{"compound": "IrSi7O16", "space_group": "C2", "method": "r2SCAN0", "remark": "the magnetic order is undecided", "largest local moment [μ_B]": 1.33, "spontaneous magnetization [T]": 0.10, "energy change from FM to the most stable non-FM ordering [meV per magnetic atom]": 0.0}
{"compound": "intermetallic LuMnRu", "space_group": "Imma", "method": "r²SCAN", "largest local moment [μ_B]": 3.47, "spontaneous magnetization [T]": 0.00, "modulus of the electron spin polarization P(EF) [%]": 0.00, "energy change from FM to the most stable non-FM ordering [meV per magnetic atom]": -192}
{"compound": "ScAgGa", "space_group": "P-6m2", "method": "r²SCAN", "largest local moment [μ_B]": 0.17, "spontaneous magnetization [T]": 0.06, "modulus of the electron spin polarization P(EF) [%]": 39, "energy change from FM to the most stable non-FM ordering [meV per magnetic atom]": 7}
{"compound": "indium vanadium oxide (In3VO6)", "space_group": "R-3", "method": "r²SCAN", "remark": "the magnetic order is undecided", "largest local moment [μ_B]": 1.53, "spontaneous magnetization [T]": 0.00, "energy change from FM to the most stable non-FM ordering [meV per magnetic atom]": 0.0}
{"compound": "zirconium iron nitride (Zr4FeN2)", "space_group": "Cmcm", "method": "r²SCAN", "largest local moment [μ_B]": 1.82, "spontaneous magnetization [T]": 0.00, "modulus of the electron spin polarization P(EF) [%]": 0.00, "energy change from FM to the most stable non-FM ordering [meV per magnetic atom]": -21}
{"compound": "intermetallic Ni47PdCu16", "space_group": "I4/mmm", "method": "r²SCAN", "remark": "the magnetic order is undecided", "largest local moment [μ_B]": 0.62, "spontaneous magnetization [T]": 0.45, "modulus of the electron spin polarization P(EF) [%]": 60}
{"compound": "intermetallic VFe3Ni12", "space_group": "P4/mmm", "method": "r²SCAN", "remark": "the magnetic order is undecided", "largest local moment [μ_B]": 3.24, "spontaneous magnetization [T]": 0.00, "modulus of the electron spin polarization P(EF) [%]": 0.00, "energy change from FM to the most stable non-FM ordering [meV per magnetic atom]": -2}
{"compound": "L12 Ni3Ga", "observed": "Ni3Ga (Pm-3m): saturation moment per atom = 0.122 μB (doped with 1 at.% Fe; printed per Fe atom, magnetization)", "method": "r²SCAN", "largest local moment [μ_B]": 0.38, "spontaneous magnetization [T]": 0.25, "modulus of the electron spin polarization P(EF) [%]": 59, "energy change from FM to the most stable non-FM ordering [meV per magnetic atom]": 30}
{"compound": "bismuth iridium oxide (BiIrO4)", "space_group": "P21/c", "method": "r2SCANh", "largest local moment [μ_B]": 0.67, "spontaneous magnetization [T]": 0.00}
{"compound": "nickel niobium selenide (NiNb3Se6)", "space_group": "P6322", "method": "r²SCAN", "largest local moment [μ_B]": 1.15, "spontaneous magnetization [T]": 0.00, "modulus of the electron spin polarization P(EF) [%]": 0.00, "energy change from FM to the most stable non-FM ordering [meV per magnetic atom]": -17}
{"compound": "Ru3Sn", "space_group": "P4/mmm", "method": "r²SCAN", "remark": "the magnetic order is undecided", "largest local moment [μ_B]": 0.47, "spontaneous magnetization [T]": 0.00, "modulus of the electron spin polarization P(EF) [%]": 0.00, "energy change from FM to the most stable non-FM ordering [meV per magnetic atom]": -5}
{"compound": "iron cobalt germanide (Fe3Co4Ge2)", "space_group": "P-3m1", "method": "r²SCAN", "largest local moment [μ_B]": 3.06, "spontaneous magnetization [T]": 1.62, "modulus of the electron spin polarization P(EF) [%]": 41, "energy change from FM to the most stable non-FM ordering [meV per magnetic atom]": 103}
{"compound": "perovskite YRuO3", "observed": "ordered moment = 0.33 μB (for Ru, 1.7 K, neutron powder diffraction)", "method": "r²SCAN", "largest local moment [μ_B]": 0.58, "spontaneous magnetization [T]": 0.00, "energy change from FM to the most stable non-FM ordering [meV per magnetic atom]": -9}
{"compound": "Pd(AsF6)2", "space_group": "P-1", "method": "r2SCAN+rVV10", "largest local moment [μ_B]": 1.47, "spontaneous magnetization [T]": 0.00, "energy change from FM to the most stable non-FM ordering [meV per magnetic atom]": -1}
{"compound": "zeta-Mn2N", "observed": "ordered moment = 1.6 μB (orthorhombic, for Mn, 120 K)", "method": "r²SCAN", "largest local moment [μ_B]": 3.20, "spontaneous magnetization [T]": 0.00, "modulus of the electron spin polarization P(EF) [%]": 0.00, "energy change from FM to the most stable non-FM ordering [meV per magnetic atom]": -184}
{"compound": "intermetallic FePd5", "space_group": "Cmmm", "method": "r²SCAN", "largest local moment [μ_B]": 3.59, "spontaneous magnetization [T]": 0.70, "modulus of the electron spin polarization P(EF) [%]": 66, "energy change from FM to the most stable non-FM ordering [meV per magnetic atom]": 72}